First-principles data

RPBE predicts that fcc Pt has an elastic constant C33 of 284 GPa, an elastic constant C44 of 52.4 GPa and an elastic constant C66 of 52.4 GPa. Experiment gives it a C44 of 76.5 GPa (fcc).
revPBE+D3 gives GdAlO3 perovskite (space group Pnma) a bulk modulus of 190 GPa. When it is measured, the bulk modulus is 203 GPa (perovskite, isotropic aggregate).
optB88-vdW predicts that yellow-phase CsI3Pb has a lattice constant a of 10.480 Å, a lattice constant b of 4.823 Å and a lattice constant c of 17.808 Å. In experiments on CsI3Pb (Pnma), a = 10.434, b = 4.79, c = 17.761 Å (293 K, diffraction, on the paper's own axes).
r2SCANh gives tetragonal perovskite BaO3Ti (on the r2SCAN structure) a computed band gap of 3.0 eV. Measurements on it find a band gap of 3.2 eV (tetragonal).
DFT (PBEsol) gives scheelite-type O4PbW a lattice constant a of 5.461 Å and a lattice constant c of 11.943 Å. Measurements on O4PbW (I41/a) find a = 5.46, c = 12.05 Å (stolzite).
rev-vdW-DF2 predicts that CsInTe2 (space group C2/c, No. 15) has a lattice constant a of 12.413 Å, a lattice constant b of 12.412 Å, a lattice constant c of 18.237 Å and a cell angle β of 99.72 degrees.
r2SCAN+D3 gives GdPt (space group Pnma, No. 62) a lattice constant a of 7.105 Å, a lattice constant b of 4.477 Å and a lattice constant c of 5.581 Å. Experiment gives GdPt (Pnma) a = 7.088, b = 4.499, c = 5.591 Å (polycrystal, diffraction, on the paper's own axes).
DFT-LDA gives infinite-layer LaNiO2 a bulk modulus of 183 GPa.